Simulation summary

| compound | space group | case | method | V/N [Å³/atom] | expt. |
|---|---|---|---|---|---|
| tetragonal CrCo2Ni9 intermetallic | P4/mmm, tetragonal | - | DFT-PBEsol | 10.5 | - |
| Ti5Mo3 | P4/mmm | -2.25% uniaxial strain along [001] | DFT-PBEsol | 15.7 | - |
| orthorhombic Sn3Au6In2Sr4Ge5 | Fmm2, orthorhombic | - | DFT-PBEsol | 22.9 | - |
| rhombohedral Ba2KO6I | R-3, rhombohedral | - | DFT-PBEsol | 16.1 | - |
| monoclinic PdAg intermetallic | P21/m, monoclinic | - | DFT-r2SCAN | 16.0 | - |
| Ti8Cr | I4/mmm | - | DFT-r2SCAN | 16.5 | - |
| orthorhombic gallium aluminum nitride Ga2AlN3 | C222, orthorhombic | - | DFT-HSE06 | 11.0 | - |
| UHg2 | P6/mmm | +3.6% biaxial strain in the (0001) plane | DFT-r2SCAN | 24.3 | unstrained UHg2 (P6/mmm): volume = 23.00 Å³/atom (diffraction) |